Computed values

tetragonal indium(II) sulfide (InS) (I4/mcm) / HSE06 / calculated minimum direct band gap 0.69 eV [experiment: InS (orthorhombic, Pnnm): smallest direct gap 2.58 eV (single crystal, 10 K, optical absorption)]
monoclinic Pb<sub>2</sub>Re<sub>2</sub>O<sub>9</sub> (C2/c) / r2SCAN / crystal density 6.16 g/cm^3 / decomposition energy (negative if stable) 45 meV per atom / cohesive energy of the solid 5.18 eV per atom